{"formula": "Ti5MoC6", "sg": "C2/m", "xc": "PET-OMat-S (machine-learned potential)", "remark": "without LO-TO splitting", "top zone-centre optical mode [cm^-1]": 711}
{"formula": "CuGaSeTe", "sg": "I2_12_12_1", "case": "(001)-plane biaxial strain: +2%", "xc": "DFT-LDA", "remark": "without LO-TO splitting", "top zone-centre optical mode [cm^-1]": 222}
{"formula": "TaNbN2", "sg": "P3m1", "xc": "PET-OMat-S (machine-learned potential)", "remark": "without LO-TO splitting", "top zone-centre optical mode [cm^-1]": 664}
{"formula": "Pb2HfTiO6", "sg": "P4mm", "xc": "MACE-MPA-0+D3(BJ) (machine-learned potential)", "remark": "without LO-TO splitting", "top zone-centre optical mode [cm^-1]": 738}
{"formula": "ZrTaCN", "sg": "P4/mmm", "xc": "PET-MAD-S 1.6 (machine-learned potential)", "remark": "without LO-TO splitting", "top zone-centre optical mode [cm^-1]": 562}
{"formula": "NaYAsBr", "sg": "P4/mmm", "case": "(001)-plane biaxial strain: -3%", "xc": "CHGNet 0.3.0 (machine-learned potential)", "remark": "without LO-TO splitting", "top zone-centre optical mode [cm^-1]": 174}
{"formula": "Pb3S2Te", "sg": "I4/mmm", "xc": "PET-OMat-S (machine-learned potential)", "remark": "without LO-TO splitting", "top zone-centre optical mode [cm^-1]": 170}
{"formula": "ordered GaP0.5Sb0.5", "sg": "P3m1", "case": "in the unit cell of In2PSb", "xc": "PET-OMat-S (machine-learned potential)", "remark": "without LO-TO splitting", "top zone-centre optical mode [cm^-1]": 249}
{"formula": "Mg3SeTe2", "sg": "C222", "xc": "PET-OMat-S (machine-learned potential)", "remark": "without LO-TO splitting", "top zone-centre optical mode [cm^-1]": 302}
{"formula": "B3P2Sb", "sg": "P3m1", "xc": "DFT (PBE)", "remark": "without LO-TO splitting", "top zone-centre optical mode [cm^-1]": 778}
{"formula": "TaWCN", "sg": "P4/mmm", "xc": "PET-OMat-S (machine-learned potential)", "remark": "without LO-TO splitting", "top zone-centre optical mode [cm^-1]": 555}
{"formula": "Cs2SnCdBr3Cl3", "sg": "Pmmm", "xc": "MACE-MPA-0 (machine-learned potential)", "remark": "without LO-TO splitting", "top zone-centre optical mode [cm^-1]": 229}
{"formula": "AlBNP", "sg": "P-6m2", "case": "[1-100]–[11-20] shear strain: +4.5%", "xc": "PET-MAD-S 1.6+D3(BJ) (machine-learned potential)", "remark": "without LO-TO splitting", "top zone-centre optical mode [cm^-1]": 1057}
{"formula": "YGa2Al3N6", "sg": "P3m1", "xc": "PET-OMAD-S (machine-learned potential)", "remark": "without LO-TO splitting", "top zone-centre optical mode [cm^-1]": 808}
{"formula": "ordered Sn0.0625Ge0.5625Si0.375", "sg": "P3m1", "xc": "PET-MAD-S 1.6 (machine-learned potential)", "remark": "without LO-TO splitting", "top zone-centre optical mode [cm^-1]": 471}
{"formula": "zinc-blende GaSb", "xc": "vdW-DF-cx", "remark": "without LO-TO splitting", "top zone-centre optical mode [cm^-1]": 224, "lab value": "highest zone-centre phonon 225.6 cm⁻¹ (zinc blende, Raman scattering)"}
{"formula": "ordered Ga0.5Al1.5O3", "sg": "R3", "xc": "MACE-MPA-0 (machine-learned potential)", "remark": "without LO-TO splitting", "top zone-centre optical mode [cm^-1]": 708}
{"formula": "RuCo2Ni2Si10", "sg": "I4mm", "xc": "SevenNet-0 (machine-learned potential)", "remark": "without LO-TO splitting", "top zone-centre optical mode [cm^-1]": 374}
{"formula": "LiOH", "sg": "R3m", "case": "-3% strain applied along the [0001] axis", "xc": "DFT (r2SCAN)", "remark": "without LO-TO splitting", "top zone-centre optical mode [cm^-1]": 3717, "lab value": "unstrained LiOH (P4/nmm): highest zone-centre phonon 3678 cm⁻¹ (powder, infrared absorption)"}
{"formula": "SrCaO2", "sg": "R-3m", "case": "at 4 GPa", "xc": "CHGNet 0.3.0 (machine-learned potential)", "remark": "without LO-TO splitting", "top zone-centre optical mode [cm^-1]": 419}
{"formula": "EuPdCdZn", "sg": "F-43m", "xc": "MACE-MPA-0 (machine-learned potential)", "remark": "without LO-TO splitting", "top zone-centre optical mode [cm^-1]": 121}
{"formula": "CaZn3O4", "sg": "Amm2", "xc": "rigid-ion Morse (force field)", "remark": "without LO-TO splitting", "top zone-centre optical mode [cm^-1]": 714}
{"formula": "GeSi7C7Sn", "sg": "P3m1", "xc": "MACE-MPA-0 (machine-learned potential)", "remark": "without LO-TO splitting", "top zone-centre optical mode [cm^-1]": 828}
{"formula": "SnGeBi2Te5", "sg": "R3m", "xc": "DFT-LDA", "remark": "without LO-TO splitting", "top zone-centre optical mode [cm^-1]": 170}
{"formula": "ordered Mg1.5Zn0.5SiO4", "sg": "R-3m", "xc": "rigid-ion Morse (force field)", "remark": "without LO-TO splitting", "top zone-centre optical mode [cm^-1]": 883}
{"formula": "TaTeSe", "case": "2D sheet, in the unit cell of MoTeSe", "xc": "MACE-MPA-0 (machine-learned potential)", "remark": "without LO-TO splitting", "top zone-centre optical mode [cm^-1]": 242}
{"formula": "ScInO3", "sg": "R3c", "case": "in the unit cell of InGaO3", "xc": "DFT (PBEsol)", "remark": "without LO-TO splitting", "top zone-centre optical mode [cm^-1]": 715}
{"formula": "Pb7S6Se", "sg": "R3m", "xc": "SevenNet-l3i5 (machine-learned potential)", "remark": "without LO-TO splitting", "top zone-centre optical mode [cm^-1]": 225}
{"formula": "BeZnSe2", "sg": "R3m", "xc": "DFT (PBEsol)", "remark": "without LO-TO splitting", "top zone-centre optical mode [cm^-1]": 514}
{"formula": "SnCdSSe", "sg": "R3m", "case": "in the unit cell of SnGeSSe", "xc": "DFT (r2SCAN)", "remark": "without LO-TO splitting", "top zone-centre optical mode [cm^-1]": 203}
{"formula": "YSeH", "sg": "P-6m2", "xc": "PET-OMAD-S+D3(BJ) (machine-learned potential)", "remark": "without LO-TO splitting", "top zone-centre optical mode [cm^-1]": 1149}
{"formula": "cubic SrTiO3", "sg": "Pm-3m", "case": "-1% strain applied along the [001] axis", "xc": "DFT (PBEsol)", "remark": "without LO-TO splitting", "top zone-centre optical mode [cm^-1]": 554, "lab value": "unstrained SrTiO3 (cubic perovskite, Pm-3m): highest zone-centre phonon 546 cm⁻¹ (earlier experimental reports)"}